| formula | symmetry | theory | average volume per atom [A^3/atom] | expt. |
|---|---|---|---|---|
| MgAgAuZn2 | Cmcm | DFT-r2SCAN | 17.4 | - |
| B2 Ca1 Co2 | No. 70 | DFT-r2SCAN | 11.9 | - |
| brannerite-type MgV2O6 | - | DFT-r2SCAN | 11.2 | volume = 11.28 Å³/atom (diffraction) |
| Pd6 Sb1 Sr2 | No. 12 | DFT-r2SCAN | 20.1 | - |